hexagonal Mn3Sn in P63/mmc by DFT (r2SCAN) => largest atomic moment 3.90 μB, magnetisation 0.00 T, size of the spin polarisation at Fermi level 0.00 %, lead of parallel spins over the best other order -37 meV per magnetic atom [expt.: ordered moment = 3 μB (hexagonal, AB-stacked breathing kagome, for Mn, neutron diffraction)]
CaCo6O12 in C2/c by r2SCAN+U => largest atomic moment 0.99 μB, magnetisation 0.00 T, lead of parallel spins over the best other order -17 meV per magnetic atom